Computed values

At the HSE06 level, SnSiO4 in Cmmm, No. 65 shows a calculated minimum vertical band gap of 4.251 eV, a G_Hill of 143.5 GPa, a VRH-averaged elastic modulus E of 364.4 GPa, a Poisson's ratio νH in the Hill approximation of 0.270, a longitudinal wave speed cL in a polycrystal of 8.742 km s⁻¹ and a speed of sound (shear waves, polycrystal) of 4.907 km s⁻¹. According to HSE06, SrO2 in Pnma, No. 62 (+1% biaxial strain in the (010) plane) has a calculated minimum vertical band gap of 4.791 eV. At the GGA-PBEsol level, LaZrNbO6 in P-31c, No. 163 shows a calculated minimum vertical band gap of 3.843 eV. According to DSH, Sn4H8N2S2 in C2/c, No. 15 has a calculated minimum vertical band gap of 3.743 eV. At the r²SCAN level, MgZn2Hg2Te5 in Imm2, No. 44 shows a calculated minimum vertical band gap of 0.834 eV. In experiments on AgGa0.5In0.5Se2 (alloy, I-42d), the band gap is 1.4 eV (optical transmission edge). According to TASK, Ag2InGaSe4 in P-3m1, No. 164 has a calculated minimum vertical band gap of 1.193 eV. In the lab, BaSbO3 (breathing-distorted cubic perovskite, Fm-3m) shows a smallest direct gap of 2.54 eV (powder, 300 K, diffuse reflectance spectroscopy). At the HSE06 level, BaSbO3 in C2/m, No. 12 shows a calculated minimum vertical band gap of 2.719 eV. According to HSE06, Pb2H3Cl in P-3m1, No. 164 has a calculated minimum vertical band gap of 2.514 eV and a median optical transition energy E_med of 4.813 eV. At the HSE06+D3 level, LiCaCl3 in Cmc21, No. 36 (+2.25% shear strain between [001] and [010]) shows a calculated minimum vertical band gap of 6.903 eV, a total energy per atom referenced to zero strain of 0.557 meV/atom and a shearing stress (τ) of 0.340 GPa. According to PBE0-1/3, Ga8AsP3Sb4 in C2, No. 5 has a calculated minimum vertical band gap of 2.605 eV. According to vdW-DF-C09, Pb7Se3Te4 in R-3m (R-3m order with 14% unlike pairs) has a calculated minimum vertical band gap of 0.530 eV. According to HSEsol, a two-dimensional crystal of Sn2HfS6 (on the lattice of Sn2PtS6) has a calculated minimum vertical band gap of 2.369 eV. At the HSE06 level, CaLuCuS3 in Cmcm shows a calculated minimum vertical band gap of 2.517 eV. According to DD-r2SCANH, CsBiF4 in C2, No. 5 has a calculated minimum vertical band gap of 8.307 eV. According to GGA-PBEsol, CsTaF6 in R-3m, No. 166 (on the lattice of RbTaF6) has a calculated minimum vertical band gap of 6.380 eV. According to HSE06, Hg3Zn3SSe5 in P3m1 (+1.2% biaxial strain in the (0001) plane) has a calculated minimum vertical band gap of 0.591 eV.